Within DD-RSH-CAM, trigonal CsAsF<sub>6</sub> (P3m1, No. 156) (atoms: as cut) is found to have a theoretical DD-RSH-CAM band gap of 14.32 eV.
Within DD-RSH-CAM, orthorhombic LiBO<sub>2</sub> (Pna2<sub>1</sub>, No. 33) is found to have a theoretical DD-RSH-CAM band gap of 12.46 eV. In experiments on LiBO2 (P21/c), the optical gap is 7.56 eV (vacuum-UV transmission cutoff).